Computed values

1. Ni<sub>2</sub>RuW [P4/mmm], Pt<sub>Ru</sub>, 1 in 8: LDA average DOS within approximately ±0.4 eV of the Fermi level 0.814 states/eV per atom
2. ordered Ta<sub>0.5</sub>Nb<sub>0.5</sub>WSe<sub>4</sub> [P3m1], vanadium replacing W (site 2 of 2), 1 in 8: optPBE-vdW (remark: doubtful: it includes the strain energy of another functional's geometry) ΔE<sub>sub</sub> -0.39 eV
3. Cu<sub>2</sub>La<sub>4</sub>O [I4/mmm]: r2SCAN+rVV10 heat of formation -0.94 eV per atom
4. AuBaSn [P6<sub>3</sub>/mmc]: HSE06 average DOS within approximately ±0.4 eV of the Fermi level 0.730 states/eV per atom
5. OPtTi<sub>3</sub> [I4/mcm], neutral Vac<sub>O</sub>, 40-atom cell: optB88-vdW average DOS within approximately ±0.4 eV of the Fermi level 1.037 states/eV per atom
6. monoclinic NaSbS2 [C2/c]: HSE06 computed E<sub>g</sub> 1.65 eV [measured: optical gap 1.73 eV (at room temperature, by diffuse reflectance, on a powder)]
7. Ni<sub>9</sub>SbSn<sub>2</sub> [P4/mmm], Au<sub>Ni</sub> (site 4 of 4), 1 in 36: r2SCAN ΔE<sub>sub</sub> 0.88 eV
8. BaS<sub>3</sub>Te [Pnma], (001) surface plane, 16.5 Å film: HSE06 EA 2.56 eV
9. In5P4Sb [I-4]: r2SCAN mean atomic volume 27.4 Å^3/atom
10. ferroelectric orthorhombic O<sub>2</sub>Zr, In<sub>Zr</sub>, 1 in 8: HSE06 total magnetic moment per cell 1 μB
11. IrNiSn<sub>4</sub> [P4/mmm], (101) surface plane, 7.2 Å film: PBEsol γ<sub>surf</sub> 0.78 J/m²
12. Ni<sub>31</sub>Si<sub>12</sub> [P321], neutral Vac<sub>Si</sub> (site 5 of 5), 43-atom cell: r2SCAN mean radial displacement of the defect's first coordination shell (positive outward) -0.092 angstrom, maximum atomic displacement in the host lattice 0.660 angstrom